Simulation summary

1. Ca$_{5}$Ti$_{2}$N$_{6}$ [C2/m, monoclinic]: HSE calculated direct gap E$_{g}$^dir 3.23 eV
2. Fe2TaN3 [Cmc21]: r²SCAN compression modulus 126 GPa
3. Mg$_{4}$Mo$_{3}$O$_{12}$ [Pnma, orthorhombic]: r2SCAN+U compression modulus 99 GPa
4. RuSi$_{15}$C$_{16}$ [P3m1, trigonal]: r2SCANh magnetization M 0.00 μB/atom
5. Ba$_{3}$GaN$_{3}$ [P6$_{3}$/m, hexagonal]: a fit to the RPA's screening (on r2SCAN's bands) screening wavenumber 1.23 Å⁻¹
6. ZrVGe [P4/nmm, tetragonal]: r²SCAN maximum local magnetic moment 0.94 Bohr magnetons, μ_0M_s 0.00 T, abs(P(E$_{F}$)) 0.00 %, E(lowest non-FM order) − E(FM) -12.3 meV per magnetic atom
7. LiSr$_{2}$AgSe$_{2}$F$_{2}$ [P$\bar{4}$m2, tetragonal]: HSE cell volume per atom 19.8 Å³/atom
8. GdLu7Mo12O48 [P1]: r²SCAN cell volume per atom 13.0 Å³/atom
9. SrScZr$_{2}$N$_{4}$ [R$\bar{3}$m, rhombohedral]: r²SCAN calculated density 5.90 g/cm3, energy above the lowest-energy combination of other phases 7 meV/atom, E$_{coh}$ per atom 6.37 eV atom⁻¹, DOS at the Fermi level 0.17 per eV per atom
10. Cd$_{2}$Ti$_{4}$N$_{3}$ [R$\bar{3}$m, rhombohedral]: r²SCAN magnetization M 0.00 μB/atom
11. Ni$_{2}$PtB$_{3}$ [Cmcm, orthorhombic]: r²SCAN compression modulus 271 GPa
12. ZrAuIn [F$\bar{4}$3m, cubic]: DFT-LDA compression modulus 130 GPa
13. GeVO4 [I41md]: r2SCAN+U G 142 GPa, Young's modulus 360 GPa
14. W5Si3 [P4/nmm]: r²SCAN calculated density 14.35 g/cm3, energy above the lowest-energy combination of other phases 24 meV/atom, E$_{coh}$ per atom 6.88 eV atom⁻¹, DOS at the Fermi level 0.31 per eV per atom [experimental value: W5Si3 (tetragonal, I4/mcm): density 14.86 g/cm³]
15. Ti$_{13}$Nb$_{3}$As$_{12}$ [R3, rhombohedral]: r²SCAN calculated density 6.54 g/cm3, energy above the lowest-energy combination of other phases 58 meV/atom, E$_{coh}$ per atom 5.01 eV atom⁻¹, DOS at the Fermi level 0.81 per eV per atom
16. PbCo$_{7}$F$_{16}$ [C2, monoclinic]: r2SCAN+U calculated density 5.51 g/cm3, energy above the lowest-energy combination of other phases 67 meV/atom
17. Li$_{2}$MgSiSe$_{4}$ [I$\bar{4}$, tetragonal]: r²SCAN compression modulus 37 GPa
18. Yb4Zr3TiO12 [P-1]: r²SCAN (remark: the magnetic order is undecided) maximum local magnetic moment 0.50 Bohr magnetons, μ_0M_s 0.00 T, abs(P(E$_{F}$)) 100 %, E(lowest non-FM order) − E(FM) 0.0 meV per magnetic atom
19. Ti$_{2}$Be$_{2}$C$_{3}$ [R$\bar{3}$m, rhombohedral], (01$\bar{1}$5) surface plane: r²SCAN γ$_{surf}$ 1.75 J m⁻²
20. CaTi$_{2}$O$_{4}$ [Cmcm, orthorhombic]: r2SCAN+U compression modulus 176 GPa
21. LiCu2AsS4 [I-4], (112) surface: r²SCAN (remark: may be polar) γ$_{surf}$ 0.44 J m⁻²
22. chalcopyrite lithium gallium selenide: r2SCAN+rVV10 closest approach in energy of the next band to the lowest conduction band in the vicinity of the CBM 0.58 eV, electron effective mass in the lightest direction 0.29 m₀, electron effective mass in the heaviest direction 0.30 m₀, splitting between the spin-up and spin-down conduction band minima 0.00 eV, splitting between the lowest and next conduction bands at the conduction band minimum 0.61 eV, minimum VB1–VB2 splitting over states near the VBM 0.13 eV
23. Zr$_{2}$W$_{3}$Re [P6$_{3}$/mmc, hexagonal], (20$\bar{2}$1) surface plane: r²SCAN γ$_{surf}$ 3.14 J m⁻²
24. wurtzite magnesium selenide [P6$_{3}$mc, hexagonal]: r2SCAN+rVV10 compression modulus 51 GPa [experimental value: MgSe (Fm-3m): bulk modulus 62.8 GPa (powder, energy-dispersive X-ray diffraction under pressure)]
25. 1T-titanium diselenide [P$\bar{3}$m1, trigonal]: r2SCAN+rVV10 compression modulus 37 GPa
26. NiPtSi$_{2}$ [P2$_{1}$/m, monoclinic], (111) surface plane, treated as non-magnetic: r²SCAN WF 4.90 eV
27. MgTi$_{6}$Ru$_{6}$Al$_{2}$Bi$_{2}$ [I$\bar{4}$m2, tetragonal]: GGA-PBEsol magnetization M 0.00 μB/atom
28. YZrCo$_{2}$ [Amm2, orthorhombic]: GGA-PBEsol ΔE$_{f}$ -0.20 eV atom⁻¹
29. Ti$_{3}$Si$_{2}$ [P4/mbm, tetragonal], (201) surface plane: r²SCAN γ$_{surf}$ 2.16 J m⁻²
30. Na$_{2}$Cu$_{2}$MgZnTe$_{4}$ [Pm, monoclinic]: r²SCAN magnetization M 0.00 μB/atom
31. TiFeSn [F$\bar{4}$3m, cubic], elements: metals: r²SCAN formation energy E$_{f}$ of the most favorable swap defect between two different elements 2.14 eV
32. Cs5Na6Sc36In27Te74 [R3]: r2SCAN+rVV10 magnetization M 0.00 μB/atom